rock salt terbium(III) nitride, -0.8% uniaxial strain along [111]; PBE; average electron speed at the Fermi level: 0.874 10⁵ m/s; max. atomic spin moment m$_s$: 5.880 μ_B; strain energy E$_s$: 0.877 meV atom⁻¹; applied uniaxial stress (σ > 0 for tension): -2.085 GPa; vs lab value: unstrained TbN (Fm-3m): ordered moment 7 μB (powder, for Tb, neutron diffraction)
SnTe (stannous telluride) in R$\bar{3}$m, no. 166, on the lattice of PtTe; PBE+D3(BJ); average electron speed at the Fermi level: 7.627 10⁵ m/s
V$_2$MoRu in Fm$\bar{3}$m, no. 225, at 4.5 GPa; LDA (VWN)+SOC (remark: doubtful); average electron speed at the Fermi level: 2.946 10⁵ m/s
ordered HgS$_{0.5}$Se$_{0.5}$ in Pmm2, no. 25, on the lattice of Pb2SSe; PBEsol; average electron speed at the Fermi level: 2.990 10⁵ m/s
MnZnPBr in R3m, no. 160; rev-vdW-DF2; average electron speed at the Fermi level: 2.652 10⁵ m/s; max. atomic spin moment m$_s$: 4.230 μ_B
BiAlPAs in Pmm2, no. 25; PBEsol; average electron speed at the Fermi level: 5.526 10⁵ m/s
PtMn$_2$ in Immm, no. 71; PBE (remark: not the ground state); average electron speed at the Fermi level: 3.072 10⁵ m/s; max. atomic spin moment m$_s$: 3.612 μ_B
Mn$_2$OTe in Pmm2, no. 25; PBEsol; average electron speed at the Fermi level: 3.109 10⁵ m/s; max. atomic spin moment m$_s$: 3.516 μ_B
AgCo in R$\bar{3}$m, no. 166; PBEsol (remark: doubtful); average electron speed at the Fermi level: 3.338 10⁵ m/s
Ge2Sn in I4/mmm; optB88-vdW (remark: doubtful); average electron speed at the Fermi level: 10.52 10⁵ m/s
Pt2Mo-type VNi2 in Immm, -0.5% biaxial strain in the (100) plane; LDA; average electron speed at the Fermi level: 3.616 10⁵ m/s; strain energy E$_s$: 0.847 meV atom⁻¹; ⟨σ$_∥$⟩ (tension positive): -2.321 GPa
CuZr in Cmcm, no. 63; PBEsol (remark: doubtful); average electron speed at the Fermi level: 2.435 10⁵ m/s
LuIn3 in Pm-3m, -3.6% biaxial strain in the (001) plane; PBEsol (remark: doubtful); average electron speed at the Fermi level: 6.684 10⁵ m/s
Ta$_2$ZnSi in Pmmm, no. 47; RPBE (remark: doubtful); average electron speed at the Fermi level: 5.684 10⁵ m/s
PtBi (platinum monobismuthide) in Pm$\bar{3}$m, no. 221; PBEsol (remark: doubtful); average electron speed at the Fermi level: 9.834 10⁵ m/s
ordered ZrSi$_{0.5}$Ge$_{0.5}$ in Pmmm, no. 47, on the lattice of Ti2SiGe; r²SCAN; average electron speed at the Fermi level: 6.447 10⁵ m/s
fluorite-type PtSn2 in Fm-3m; PBE (remark: doubtful); average electron speed at the Fermi level: 8.875 10⁵ m/s
GaAlNAs in P3m1, -2% biaxial strain in the (0001) plane; PBE+D3; average electron speed at the Fermi level: 3.770 10⁵ m/s; strain energy E$_s$: 7.943 meV atom⁻¹; ⟨σ$_∥$⟩ (tension positive): -3.872 GPa
rock salt argentous fluoride in Fm$\bar{3}$m, no. 225, -0.5% biaxial strain in the (110) plane; PBE; average electron speed at the Fermi level: 2.109 10⁵ m/s
L12 Au$_3$Cu, +0.5% biaxial strain in the (001) plane; PBEsol+D3(BJ); average electron speed at the Fermi level: 9.036 10⁵ m/s; strain energy E$_s$: 0.211 meV atom⁻¹; ⟨σ$_∥$⟩ (tension positive): 0.568 GPa
ZrN in P63/mmc, -1.5% biaxial strain in the (11-20) plane, other dimensions held; r²SCAN (remark: doubtful); average electron speed at the Fermi level: 4.792 10⁵ m/s
simple cubic elemental tin; PBE; average electron speed at the Fermi level: 13.02 10⁵ m/s
Ta$_2$MnFe in P4/mmm, no. 123; LDA (remark: doubtful); average electron speed at the Fermi level: 3.285 10⁵ m/s
rock salt lanthanum monoantimonide; PBEsol; average electron speed at the Fermi level: 5.980 10⁵ m/s
NiAs-type manganese monotelluride, -4.5% uniaxial strain along [0001], other dimensions held; PW91; average electron speed at the Fermi level: 2.714 10⁵ m/s; max. atomic spin moment m$_s$: 4.149 μ_B; vs lab value: unstrained MnTe (P63/mmc): ordered moment 4.35 μB (single crystal, for Mn, single-crystal neutron diffraction at 90 K)
WC-type VN in P-6m2, +1% uniaxial strain along [1-100]; PBEsol; average electron speed at the Fermi level: 2.465 10⁵ m/s; strain energy E$_s$: 1.470 meV atom⁻¹; applied uniaxial stress (σ > 0 for tension): 5.800 GPa
LiTl in Fd$\bar{3}$m, no. 227, on the lattice of LiCd; PBEsol (remark: doubtful); average electron speed at the Fermi level: 8.643 10⁵ m/s
PdAu in R$\bar{3}$m, no. 166, +0.5% biaxial strain in the (0001) plane; PBEsol; average electron speed at the Fermi level: 4.933 10⁵ m/s; strain energy E$_s$: 0.697 meV atom⁻¹; ⟨σ$_∥$⟩ (tension positive): 1.246 GPa
Hf (hafnium metal) in Fm$\bar{3}$m, no. 225; LDA (VWN) (remark: doubtful); average electron speed at the Fermi level: 4.537 10⁵ m/s
L12 LuAl$_3$, on the lattice of LuGa3; PW91 (remark: doubtful); average electron speed at the Fermi level: 6.882 10⁵ m/s
CuBr$_2$ (copper dibromide) in P4/mmm, no. 123; r2SCAN+D4; average electron speed at the Fermi level: 5.053 10⁵ m/s
TiWN$_2$ in P$\bar{6}$m2, no. 187, at 4 GPa; r²SCAN; average electron speed at the Fermi level: 2.299 10⁵ m/s